DFT results

compound & symmetry & system & experimental value & theory & remark & result \\
\hline
CaGaN & P4/nmm & - & - & DFT (r2SCAN) & - & density of electronic states g(E) within roughly 0.2 eV on either side of the Fermi level 0.139 states/eV per atom; arithmetic mean of the Voigt and Reuss shear moduli 50.59 GPa; Hill Young's modulus E$_H$ 126.4 GPa; elastic constant C$_{11}$ 135.7 GPa; elastic constant C$_{12}$ 54.87 GPa; elastic constant C$_{13}$ 40.72 GPa \\
kesterite-type ZnAg2GeS4 & - & using the Ag2ZnSiS4 cell parameters & - & PET-MAD-S 1.6 (machine-learned potential) & without LO-TO splitting & highest optical phonon frequency at Γ 373 cm-1 \\
Ca$_4$TiSiO$_8$ & Cmmm & - & - & PBEsol+U & doubtful & harmonic mean of the directional hole effective masses 1.314 mₑ \\
rhombohedral LaGaO$_3$ & - & +2.4% uniaxial strain parallel to [1$\bar{1}$00] & unstrained LaGaO3 (R-3c): volume = 11.91 Å³/atom (diffraction) & PET-OMat-S (machine-learned potential) & - & V/N 12 Å³ per atom \\
M-type YTaO$_4$ & - & at 4.5 gigapascals & YTaO4 (C2/c) at ambient pressure: band gap = 5.0 eV (transmittance) & hybrid DFT (HSE06) & - & computed lowest direct band-gap energy E$_{dir}$ 5.898 eV \\
InAl2NP2 & P3m1 & at 16 GPa & - & PET-OMat-S (machine-learned potential) & - & V/N 17 Å³ per atom \\
Zn$_2$Sc$_6$O & Fm$\bar{3}$m & lattice parameters set to Mg$_2$Sc$_6$O values & - & WC & - & computed band-gap energy 0.0 eV \\
CoB & Pnma & +3% [001]/[010] shear strain & - & HISS & - & lowest zone-center optical phonon frequency (negative if imaginary) 189.6 cm-1 \\
Ta$_2$C & P$\bar{3}$1m & - & - & SOGGA11 & - & density of electronic states g(E) within roughly 0.2 eV on either side of the Fermi level 0.353 states/eV per atom \\
LiRh2Ge & Fm-3m & on the lattice of LiCu2Ge & - & AM05 & - & density of electronic states g(E) within roughly 0.2 eV on either side of the Fermi level 0.249 states/eV per atom; average Fermi velocity 8.602 10⁵ m/s \\
Al2InGaAsSb3 & Amm2 & - & - & AM05 & without LO-TO splitting & highest optical phonon frequency at Γ 319 cm-1 \\
AgCo7 & P4/mmm & - & - & DFT (LDA) & doubtful: it includes the strain energy of another functional's geometry & E$_f$ 0.2 eV per atom \\